Calculated properties

strontiofluorite (SrF2), (1 1 0) surface, 8.2 Å slab; HSE06@PBE; CBM depth below vacuum: 0.82 eV
SnO2 (I-42d); SevenNet-0 (machine-learned potential); enthalpy of formation: -1.34 eV/atom [experimental value: SnO2 (tetragonal, P42/mnm): formation enthalpy -580.7 kJ/mol (298 K)]
SnSi2Ge3 (Imm2), (0 1 0) surface, hydrogen-terminated film, 18.2 Å thick; DFT-PBEsol; excess energy per unit surface area vs. the bulk and free H2 molecules: 0.257 J/m²
Zr2Hf3N5 (C2/m), neutral v_Hf (site 2 of 2), supercell size: 30 atoms, reference: pure elements; MACE-MPA-0 (machine-learned potential); E_f: 2.37 eV
NiMn3F8 (P2/m), neutral v_F (site 3 of 4), supercell size: 24 atoms, reference: pure elements; DFT-PBEsol; E_f: 4.78 eV
YB2C2 (P4/mbm), Ta_Y, substituted fraction x = 1/8; LAK (remark: doubtful: it includes the strain energy of another functional's geometry); ΔE_sub: 3.85 eV
W2NbTaS8 (P1), Bi_W (site 2 of 2), substituted fraction x = 1/4; PBE+D3(BJ); unit cell dimension a: 3.332 Å; lattice constant b: 5.738 Å; lattice parameter c: 12.42 Å; average distance from the impurity site to the 6 nearest atoms: 2.666 Å; change in average atomic volume: 5.478 %
Sn3SSe5 (R3); DFT (LDA); directionally averaged hole effective mass (harmonic mean): 0.511 m₀
hexagonal Na3Sb (P63/mmc); B3LYP; calculated bandgap: 1.60 eV [experimental value: band gap 1.1 eV (hexagonal, n-type photocathode)]
zinc-blende MgSe (F-43m), (1 1 0) surface, 6.3 Å slab; PBE+D3(BJ); CBM depth below vacuum: 3.32 eV
wurtzite ZnTe (P63mc), (10-10) surface, 7.4 Å film; DFT-PBEsol; calculated smallest direct gap: 1.763 eV [experimental value: ZnTe (P63mc): band gap 2.3 eV (nanostructure, micro-photoluminescence of single nanowires at room temperature)]
BiNbCl (P3m1), 2D sheet, 3 monolayers; PBE+D3(BJ); mean NN distance: 2.699 Å; thickness excluding van der Waals radii: 19.17 Å; mean spacing of neighbouring layers: 7.526 Å
CrMo3N4 (P-6m2), C_N (next to 6 Mo), substituted fraction x = 1/16; DFT-r2SCAN (remark: doubtful); ΔE_sub: 0.50 eV
fcc Ag, (1 1 1) surface, 4.8 Å slab; DFT (LDA); surface energy: 1.34 J/m² [experimental value: Ag (Fm-3m): mean surface energy 1.1 J/m² (at the melting point)]
AlGa4Sb2As3 (Cm); PBE+D3(BJ) (remark: doubtful: the gap is so narrow that the bands may be inverted); me*: 0.03 m₀
WSiC2 (P63mc), (11-20) surface, 6.2 Å film; DFT-PBE; surface energy: 1.94 J/m²
Al6As5P (Cm), (0 1 0) surface, 12.1 Å slab; PBE+D3; calculated bandgap: 1.06 eV
Ti9Se2 (Pbam), (0 1 0) surface, 15.3 Å slab; SevenNet-0 (machine-learned potential); surface energy: 1.23 J/m²
Sn3SiGe4 (P3m1), Sb_Si, substituted fraction x = 1/4; DFT-PBEsol; ΔE_sub: 0.01 eV
NbGaO4 (C2/m), (1 0 0) surface, 11.9 Å slab; DFT (LDA); ionization potential (IP): 7.94 eV
W2S3Se (Pmn21), sheet, 1 layer; PBE+D3(BJ) (remark: doubtful); me*: 0.42 m₀
NiBNBi (P4/nmm); PBE+D3(BJ); enthalpy of formation: 0.11 eV/atom
Sn2Ge3 (C2/m); vdW-DF-C09 (remark: doubtful: it includes the strain energy of another functional's geometry); enthalpy of formation: 0.03 eV/atom
Ti2ZrC (P63/mmc); PW91; electronic density of states near the Fermi level (within about 0.2 eV): 0.652 states/eV per atom
FeB-type TiB, (0 0 1) surface, 9.0 Å slab; DFT-PBE; electronic density of states near the Fermi level (within about 0.2 eV): 0.718 states/eV per atom
Ru (Fm-3m), (0 0 1) surface, 13.1 Å slab; DFT-PBE; electronic density of states near the Fermi level (within about 0.2 eV): 1.314 states/eV per atom
Y2O3 (P-421c), (0 0 1) surface, 8.8 Å slab; DFT-PBEsol; surface energy: 1.31 J/m² [experimental value: Y2O3 (cubic, Ia-3): mean surface energy 1.66 J/m² (surface enthalpy)]
WMoTe4 (Pmma), sheet, 1 layer; DFT (LDA); calculated bandgap: 1.10 eV
In3Se2S (Cm); PET-OMat-S+D3(BJ) (machine-learned potential); cell volume per atom: 28.3 Å^3/atom
Sn3Cd2O8 (C2/m), neutral Sn_Cd, 26 atoms per supercell; DFT-PBE; average displacement of first-nearest-neighbor atoms away from the defect site: 0.056 Å; displacement d_max of the most displaced host atom: 0.129 Å
InCuTe2 (I-42d), (1 1 0) surface, 8.7 Å slab; DFT-PBEsol; surface energy: 0.37 J/m²
V2CuO6 (P-1), (1 0 0) surface, 13.8 Å slab; DFT-PBEsol; magnetization M: 0.11 μ_B/atom